First-principles data

KZn4SbO7 (space group P63mc) | r2SCAN | ρ 5.47 g/cm3 | energy above the lowest-energy combination of other phases -7 meV per atom | atomization energy per atom 3.94 eV/atom
Ga2 Mn2 S5(0001) surface (space group No. 164) | r2SCAN+U+rVV10 | surface energy σ 0.13 J m-2
As1 Ge1 W1(2 0 -1) surface (space group No. 12) | r2SCAN | meta-GGA (r2SCAN) adsorption energy for *F -0.853 eV
O7 Sc2 Si2 (space group No. 14) | r2SCAN+rVV10 | magnetization M 0.00 Bohr magnetons per atom
Al1 Cd1 Sb1 Te1 (space group No. 25) | r2SCAN+rVV10 | compression modulus 48 GPa
Ba4 O10 Zr3 (space group No. 139) | an estimate of Ce³⁺'s light (PBEsol ΔSCF and a learned potential's force constants, scaled to measurement) | estimated Ce³⁺ 5d→4f emission energy 3.37 eV
Ba1 O5 Zr2 (space group No. 62) | HSE06 | average volume per atom 15.5 Å^3/atom
Cs2 Pb1 Te3(2 0 1) surface (space group No. 12) | r2SCAN+rVV10 | surface energy σ 0.28 J m-2
Ni3InGa2 (space group P6/mmm) | r2SCAN | calculated bandgap 0.00 eV
Ca2Ge3O8 (space group C2/m) | r2SCAN | heat of formation -2.36 eV/atom
Sb2Se2S (space group R-3m), Br on Se's site | a hydrogen-like model (on r2SCAN+rVV10's band mass) (remark: a hydrogen-like estimate) | donor level below the CBM 0.00 eV | ionisation energy of the defect's deepest level with respect to the closer band edge 0.00 eV
B3 O9 Sr3 Y1 (space group No. 148) | r2SCAN | ρ 4.23 g/cm3 | energy above the lowest-energy combination of other phases 7 meV per atom | atomization energy per atom 6.53 eV/atom